Crystal & Symmetry & System & Method & Remark & Result & experimental value \\
\hline
titanium oxide TiO$_{2}$ & No. 152 & +1.2% (0001) biaxial strain & DFT-PBEsol & - & length of lattice vector a 5.781 angstrom; c 6.174 angstrom; calculated density 2.227 g/cc; average distance from each atom to its closest neighbor 1.811 angstrom; shortest Ti–neighbor distance in the first coordination shell 1.811 angstrom; longest Ti bond length in the first coordination shell 1.811 angstrom & unstrained TiO2 (rutile, P42/mnm): density = 4.1 g/cm³ (powder) \\
LaHO$_{2}$ & No. 11 & -1.5% (001) biaxial strain & DFT-r2SCAN & - & longest H bond length in the first coordination shell 0.967 angstrom; strain perpendicular to the (001) plane 1.232 % & - \\
ordered Si$_{0.5}$Sn$_{0.5}$ & No. 156 & - & DFT-r2SCAN & - & length of lattice vector a 4.235 angstrom; c 13.98 angstrom; calculated density 4.489 g/cc; average distance from each atom to its closest neighbor 2.542 angstrom; closest interatomic contact involving tin 2.598 angstrom & - \\
ZnPb$_{2}$S$_{2}$Te & No. 107 & at p = 6 GPa & DFT-PBEsol & - & calculated band gap 0.0 eV & - \\
hexagonal GeO$_{2}$ & - & - & MACE-MPA-0 (machine-learned potential) & - & enthalpy of formation -1.8 eV atom⁻¹ & formation enthalpy = -131.7 kcal/mol, or -1.904 eV/atom (quartz type) \\
NaZn2Ta3O10 & P4/mmm & - & BLYP & doubtful: it includes the strain energy of another functional's geometry & enthalpy of formation -2.3 eV atom⁻¹ & - \\
ordered Sr$_{0.5}$Ca$_{0.5}$Mg$_{2}$ & No. 186 & -4.5% biaxial (0001) strain at constant perpendicular cell length & DFT-PBEsol & - & average distance from each atom to its closest neighbor 3.181 angstrom; shortest Mg–neighbor distance in the first coordination shell 2.985 angstrom; longest Mg bond length in the first coordination shell 3.084 angstrom & - \\
tungsten sulfide WS$_{2}$ & No. 194 & -2% (0001) biaxial strain & vdW-DF-cx & - & strain energy E$_{s}$ 13.90 meV per atom; mean in-plane stress σ$_{∥}$ (positive = tensile) -6.482 GPa & - \\
yttrium aluminum nitride YAlN$_{2}$ & No. 123 & - & LAK & - & directionally averaged hole effective mass (harmonic mean) 0.297 m_e & - \\
CuNaH$_{2}$Se$_{2}$ & No. 49 & at the lattice parameters of NaCuH$_{2}$S$_{2}$ & DFT-PBE & - & average distance from each atom to its closest neighbor 1.869 angstrom; average distance from the Se site to its first coordination shell 1.502 angstrom & - \\
GePSe3 & P21/c & - & PET-OMAD-S (machine-learned potential) & - & lowest q = 0 optical phonon frequency ν$_{opt}$ (minus sign if imaginary) 33.88 cm⁻¹ & - \\
ordered AlP$_{0.5}$As$_{0.25}$Sb$_{0.25}$ & No. 25 & at p = 4 GPa & CHGNet 0.3.0+D3(BJ) (machine-learned potential) & - & cell volume per atom 21 A^3/atom & - \\
HfOS & P213 & - & DFT-PBEsol & - & calculated density 8.435 g/cc; average distance from each atom to its closest neighbor 2.224 angstrom; length of lattice vector a 5.629 angstrom; mean bond length between the Hf site and its 3 nearest neighbours 2.056 angstrom & a = 5.682 Å (single crystal, X-ray diffraction) \\
cobalt arsenide Co$_{2}$As & No. 129 & - & DFT-PBEsol & - & cell volume per atom 12 A^3/atom & Co2As (P-62m): volume = 12.40 Å³/atom (diffraction) \\
Ge2SSe & - & sheet, +0.5% biaxial strain in its plane & DFT-PBEsol & - & average distance from each atom to its closest neighbor 2.442 angstrom; geometric thickness (center to center of the outermost atoms) 2.489 angstrom; shortest Se–neighbor distance in the first coordination shell 2.514 angstrom; longest Se bond length in the first coordination shell 2.644 angstrom & - \\
matlockite-type YOCl & - & [001], [100] shear strain component = +1.12% & DFT (LDA) & - & total (electronic + ionic) dielectric constant 15 & - \\
PbCsBrCl$_{2}$ perovskite & No. 123 & +2.25% [001] uniaxial strain & PET-MAD-S 1.6 (machine-learned potential) & - & strain energy E$_{s}$ 2.686 meV per atom; uniaxial stress σ (positive in tension) 0.975 GPa & - \\
rock-salt HfC & Fm-3m & -3% biaxial strain in the (001) plane & DFT-PBE & - & calculated density 13.19 g/cc; average distance from each atom to its closest neighbor 2.256 angstrom; shortest C–neighbor distance in the first coordination shell 2.256 angstrom; longest C bond length in the first coordination shell 2.356 angstrom; strain perpendicular to the (001) plane 1.277 % & unstrained HfC (fcc, Fm-3m): density = 12.67 g/cm³ \\
A15 IrV$_{3}$ & - & - & DFT-PBE & - & lowest q = 0 optical phonon frequency ν$_{opt}$ (minus sign if imaginary) 132.6 cm⁻¹ & - \\
Cu2ZnSnS4 & Pmn21 & - & PBE+D3 & - & cell volume per atom 20 A^3/atom & Cu2ZnSnS4 (I-4): volume = 20.02 Å³/atom (293 K, diffraction) \\
intermetallic MnFePd$_{3}$Ni$_{3}$ & No. 47 & +1.6% [010] uniaxial strain & DFT-r2SCAN & - & length of lattice vector a 3.663 angstrom; b-axis lattice constant 3.797 angstrom; c 7.451 angstrom; calculated density 9.713 g/cc; average distance from each atom to its closest neighbor 2.553 angstrom; shortest Mn–neighbor distance in the first coordination shell 2.638 angstrom & - \\
TaGe2 & Fddd & - & TPSS & doubtful: it includes the strain energy of another functional's geometry & enthalpy of formation -0.3 eV atom⁻¹ & - \\
intermetallic PdAu & No. 166 & +0.75% (0001) biaxial strain & DFT-PBE & - & density of states within about 0.2 eV of the Fermi energy 0.640 states/eV per atom; mean Fermi velocity ⟨v$_{F}$⟩ 5.104 10⁵ m/s & - \\
TiHf$_{2}$Se$_{3}$Te$_{3}$ & - & nanosheet, biaxial in-plane strain ε = +0.5% & DFT-r2SCAN & - & calculated band gap 0.0 eV & - \\